First-principles data

According to PBE, the TaC/HfO2(2.5 nm)/SiO2(0.5 nm) MOS structure whose oxygen and contact planes respectively contain 3 N and 4 V has a work of separation W_sep of 6.33 J m⁻².
At the r2SCAN level, corundum-type Mg4Ta2O9 (P-3c1, no. 165) shows a mean atomic volume of 10.8 Å3/atom. Experiment gives Mg4Ta2O9 (P-3c1) a volume of 10.82 Å³/atom (diffraction).
At the r2SCAN level, TbNi4Pb (F-43m) shows a mean atomic volume of 14.7 Å3/atom.
At the G0W0 from r2SCAN level, scheelite-type cesium pertechnetate (I4_1/a, no. 88) (start: r²SCAN) shows a lowest direct r2SCAN+G0W0 bandgap of 6.86 eV and a G₀W₀/r²SCAN gap difference Eg(direct) − Eg(fundamental) of 0.05 eV.
At the r2SCAN level, tetragonal Cu2BeSiSe4 (I-42m, no. 121) shows an E_form of -0.48 eV per atom.
According to VASP (PBEsol with hybrid band edges), 42% MgTe-alloyed CdTe:As (N_As = 10^20.2 cm⁻³, T_growth = 1000 °C, anion share = 0.25) has a base-10 logarithm of the hole concentration per cm³ of 14.67, a log10 of the compensating charge density in cm⁻³ of 20.16 and a solute supersaturation Δμ of 0.503 eV.
According to PBEsol, a 0.65-µm-thick Al2Ga2As3Sb layer doped at 1 × 10¹⁵ cm⁻³ has a ΔEf relative to the binaries of 46.5 meV per atom.
According to r2SCAN+D4, half-Heusler ZrIrSb has a mass density of 10.69 g/cm^3 and an energy relative to the most stable decomposition products of -343 meV per atom.
According to PBE, the (10-11) surface of BaRh2 (P6/mmm) has an electron work function of 3.46 eV.
According to r2SCAN, CuBe2O2F (Cmc21) has a high-frequency dielectric constant ε∞ (r2SCAN) of 3.66.
At the r2SCAN, of the electrons alone, at long wavelengths level, cubic Ra7Ba25O32 (Pm-3m, no. 221) shows a real part of the refractive index of 1.973 and a birefringence δ of 0.000.
At the r2SCAN level, monoclinic PbAlF5 (P2/c, no. 13) shows an E_form of -3.30 eV per atom.
At the RPBE level, the (001) surface of Rh2InSi (Pmmn) shows a ΔE_ads(COOH) at the RPBE level of -0.37 eV, a ΔE_ads(HCOO) at the RPBE level of -1.41 eV and a COOH adsorption energy minus HCOO adsorption energy using the RPBE functional of 1.04 eV.
At the r2SCAN+rVV10 level, Ta3O4F7 (C2/m) shows a theoretical bandgap energy of 4.62 eV.
According to r2SCAN, scheelite-type strontium molybdate has a mass density of 4.69 g/cm^3, an energy relative to the most stable decomposition products of -256 meV per atom and a cohesive energy Ec of 5.90 eV per atom. In experiments on it, the density is 4.662 g/cm³ (scheelite).
According to r2SCAN, monoclinic LiLaO2 (P2_1/c, no. 14) has an E_form of -3.05 eV per atom.